Computed values

Within PBEsol, MgAu2Ga (space group P63/mmc) (+1% biaxial strain in the (11-20) plane) is found to have a volume of 18.2 Å³/atom. Measurements on unstrained MgAu2Ga (P63/mmc) find a volume of 17.91 Å³/atom (297 K, diffraction).
RbMnCl₃ (space group P4/mbm) (up-up-down magnetic order) was studied in HSE06, where its largest spin moment on one atom equals 4.579 μB and its energy relative to the parallel start equals -19.16 meV per Mn atom. In the lab, RbMnCl3 (phase not stated) shows an ordered moment of 4.2 μB (for Mn, 4.2 K, from (102) magnetic line, neutron diffraction).
Within r2SCAN, KGaPbS₄ (space group I4̄) (at the lattice parameters of KGaSnS₄) is found to have a mean distance to the nearest neighbour of 2.427 Å and a mean distance from the Pb site to its 4 nearest neighbours of 2.500 Å.
Ag₂ZnGeSSe₃ (space group Cm) was studied in HSE06, where its computed smallest direct gap equals 1.008 eV.
D03 Fe₃Al ((111) in-plane biaxial strain of +2%, no out-of-plane cell relaxation) was studied in LDA, where its orbital moment of the most magnetic element equals 0.042 μB, its energy relative to the unstrained cell equals 4.130 meV/atom and its mean in-plane stress, positive in tension equals 5.490 GPa.
Within PBEsol, Mg2Hg3S4Se (space group I-4m2) is found to have an elastic constant C13 of 50.64 GPa, an elastic constant C33 of 65.51 GPa, an elastic constant C44 of 24.00 GPa, a Poisson's ratio (Hill average) of 0.370, a longitudinal speed of sound in a polycrystal of 3.705 km/s and a transverse speed of sound in a polycrystal of 1.680 km/s.
Within HSE06, Sr2PI (space group R-3m) is found to have an energy of formation of -1.62 eV/atom.
Within optPBE-vdW, Mg₃Ni₂PdGa₃ (space group P6̄) (uniaxial strain ∥ [112̄0]: +1%) (remark: doubtful: it relaxed to a cell whose proportions differ from the given one's by over 8%) is found to have a density of states within about 0.2 eV of the Fermi level of 0.465 states/eV per atom, an energy relative to the unstrained cell of 0.295 meV/atom and a uniaxial stress, positive in tension of 0.497 GPa.
Nb2WCo5Ni4 (space group Pmm2) was studied in PBEsol (remark: doubtful), where its largest spin moment on one atom equals 0.111 μB.
CH₇N₇O₄ (space group Pc) (+3.6% equibiaxial strain in (001)) was studied in LDA, where its computed band gap equals 2.31 eV.
Pb₃MoO₆ (space group C2/m) was studied in WC, where its mean electron mass equals 0.63 m_e.
Within LDA, CaRhAs (space group P213) (at 4 GPa) is found to have a density of states within about 0.4 eV of the Fermi level of 0.332 states/eV per atom.
TiNi₂Si₆ (space group P3̄m1) (-2% equibiaxial strain in (0001)) was studied in PBEsol, where its density of states within about 0.2 eV of the Fermi level equals 0.385 states/eV per atom, its energy relative to the unstrained cell equals 11.84 meV/atom and its mean in-plane stress, positive in tension equals -6.745 GPa.
RbPrSe₂ (space group R3̄m) (+1.6% equibiaxial strain in (101̄0)) was studied in PBEsol, where its net moment equals 0.50 μB/atom.
Mg₃RuPd₂Sn₃ (space group P6̄2m) was studied in PET-OMAD-S (machine-learned potential), where its bulk modulus equals 101 GPa.
CrV₂CN₂ (space group Fmmm) was studied in HSE06, where its density of states within about 0.4 eV of the Fermi level equals 0.207 states/eV per atom, its spin polarisation near the Fermi level equals 8.07 % and its largest spin moment on one atom equals 2.158 μB.